Simulation summary

Q: What does hybrid DFT (HSE06) give for tetragonal Pt₄Ti₃ (I4/mmm) (+0.8% axial strain in the [100] direction)?
A: The volume is 16 Å³ per atom.

Task: estimate the PET-OMat-S (machine-learned potential) result for SbTe (I4/mmm).
Answer: volume 33 Å³ per atom

Q: What does DFT (LDA) give for Sb2Se2S (C2/m)?
A: The volume is 25 Å³ per atom.

Task: estimate the PET-OMAD-S (machine-learned potential) result for tetragonal MoPtZn (P4mm).
Answer: volume 14 Å³ per atom

Task: estimate the DFT (r2SCAN) result for SrHfO3 (R-3).
Answer: volume 15 Å³ per atom

Task: estimate the DFT (r2SCAN) result for rhombohedral Ga₂Ir₃Zr₂ (R-3m).
Answer: volume 17 Å³ per atom

Task: estimate the r2SCAN+D3(BJ)-ATM result for C54 TiGe2 (Fddd) (-2% biaxial strain in the (100) plane).
Answer: volume 15 Å³ per atom
Experimentally, unstrained TiGe2 (Fddd) has a volume of 15.97 Å³/atom (diffraction).

Q: What does DFT-PBEsol give for orthorhombic aluminium orthovanadate (Cmcm)?
A: The volume is 11 Å³ per atom.

Q: What does SCAN+rVV10 give for cubic CrMnNb₂ (Fm-3m) (-2% axial strain in the [001] direction)?
A: The volume is 14 Å³ per atom.

Q: What does rev-vdW-DF2 give for scheelite-type yttrium vanadate (I4₁/a) ((100)-plane biaxial strain: -3%)?
A: The volume is 12 Å³ per atom.
Measurements on unstrained YVO4 (I41/amd) find a volume of 13.28 Å³/atom (diffraction).

Q: What does DFT-PBEsol give for SnGe5Si2 (Pmm2)?
A: The volume is 23 Å³ per atom.

Q: What does MACE-MPA-0 (machine-learned potential) give for tetragonal H₂K₂Pd (I4/mmm)?
A: The volume is 21 Å³ per atom.

Q: What does DFT-PBEsol give for MgTiN2 (R-3m) (+3% biaxial strain in the (0001) plane)?
A: The volume is 10 Å³ per atom.

Q: What does DFT (LDA) give for cubic MnNiPtSc (F-43m)?
A: The volume is 14 Å³ per atom.

Task: estimate the DFT-PBEsol result for tetragonal Cl₂F₄K₂Pt (I4/mmm).
Answer: volume 19 Å³ per atom

Task: estimate the PET-OMAD-S (machine-learned potential) result for LiAg2Ge (Fm-3m).
Answer: volume 16 Å³ per atom
As measured, it has a volume of 15.82 Å³/atom (diffraction).

Task: estimate the DFT-PBEsol result for hexagonal GeN₂PV₄ (P-6m2).
Answer: volume 11 Å³ per atom

Q: What does PET-OMat-S (machine-learned potential) give for monoclinic Co₂FeTa₂V (C2/m)?
A: The volume is 13 Å³ per atom.

Q: What does GAM give for hexagonal La₂NiPdSb₂ (P-6m2) (remark: doubtful: it relaxed to a cell whose proportions differ from the given one's by over 8%)?
A: The volume is 25 Å³ per atom.

Q: What does MACE-MPA-0 (machine-learned potential) give for tetragonal Mg₂P₂Sr (I4/mmm)?
A: The volume is 23 Å³ per atom.

Task: estimate the PET-MAD-S 1.6 (machine-learned potential) result for tetragonal Cd₂Hg₂MgTe₅ (I-4m2).
Answer: volume 35 Å³ per atom

Task: estimate the r2SCAN+rVV10 result for rhombohedral tin monophosphide (R3m).
Answer: volume 27 Å³ per atom

Task: estimate the PET-OMat-S (machine-learned potential) result for Y6SbAs3Se2 (C2).
Answer: volume 25 Å³ per atom

Q: What does rVV10 give for trigonal SSe₅W₃ (P3m1)?
A: The volume is 21 Å³ per atom.